Computed values

YLaN2 (P4/mmm)
functional: GGA-PBE
atomic volume: 16.8 Å3/atom

Si2CGe (Pm), ε_[001] = +1.6%, uniaxial
functional: PET-OMat-S (machine-learned potential)
atomic volume: 15.8 Å3/atom

B2 CoAl
functional: r²SCAN
atomic volume: 11.2 Å3/atom

h-BN (P63/mmc)
functional: LDA
atomic volume: 8.7 Å3/atom
experiment: volume = 9.04 Å³/atom (diffraction)

AlCoAu2 (P3m1), P = 2.5 GPa
functional: PET-OMat-S (machine-learned potential)
atomic volume: 15.2 Å3/atom

cubic ZnS, ε_[110] = -1.6%, uniaxial
functional: r²SCAN
atomic volume: 19.3 Å3/atom
experiment: unstrained ZnS (F-43m): volume = 19.84 Å³/atom (diffraction)

B7N4P3 (R3m), -1.5% equibiaxial strain in (0001)
functional: PET-MAD-S 1.6 (machine-learned potential)
atomic volume: 8.1 Å3/atom

W2SSe3 (P3m1), +0.75% uniaxial strain along [1-100]
functional: PET-MAD-S 1.6+D3(BJ) (machine-learned potential)
atomic volume: 20.1 Å3/atom